DFT-PBE run on Y3Sc4N7 (Cm), -3% (001) biaxial strain, out-of-plane dimension fixed finished: total energy per atom referenced to zero strain = 35.37 meV atom⁻¹, mean in-plane stress (negative in compression) = -15.23 GPa
PET-MAD-S 1.6+D3(BJ) (machine-learned potential) run on BaCaTi2O6 (P4/mmm), ε_biax = +1.5% in the (001) plane finished: lowest optical phonon frequency at Γ (imaginary shown as negative) = -189.7 cm-1
DFT-PBEsol run on O3-type sodium cobalt oxide (remark: without LO-TO splitting) finished: highest-frequency Γ mode without LO–TO splitting = 577 cm-1 [experiment: highest zone-centre phonon 586.4 cm⁻¹ (alpha, three-layer hexagonal cell, powder, 300 K, Raman)]
DFT-PBE run on WMoO6 (Cmm2), uniaxial strain ∥ [100]: +2% finished: cell length a = 11.02 Å, length of lattice vector b = 10.83 Å, unit cell dimension c = 3.887 Å, crystal density = 5.380 g/cm^3, average nearest-neighbor distance ⟨d_NN⟩ = 1.786 Å, shortest bond length from O to its first coordination sphere = 1.749 Å
DFT-PBE run on AlIn3P4 (P-43m) finished: lowest optical phonon frequency at Γ (imaginary shown as negative) = 64.56 cm-1
PBE+U run on GdRhAg (Pnma) finished: cell length a = 7.098 Å, length of lattice vector b = 4.007 Å, unit cell dimension c = 8.729 Å
SCAN run on Al4AsSb3 (I-42m), -2.4% biaxial strain in the (001) plane finished: conduction-band effective mass = 0.32 m_0
WC run on NiCo2Te4 (Fd-3m) (remark: doubtful: it includes the strain energy of another functional's geometry) finished: formation enthalpy = -0.23 eV per atom